DFT results

Q: What does MEAM (force field) give for 27R-silicon carbide in R3m ([11̄00] axis strained uniaxially by +1.5%) (remark: without LO-TO splitting)?
A: The top optical phonon is 1197 cm⁻¹.
As measured, unstrained SiC (3-layer polytype, F-43m) has a highest zone-centre phonon of 795 cm⁻¹ (Raman).

Q: What does DFT-HSE06 give for tetragonal LiY₂AuO₂Te₂ in P4̄m2 (keeping the LiLa₂AuO₂Te₂ lattice)?
A: The calculated smallest direct gap is 1.731 eV.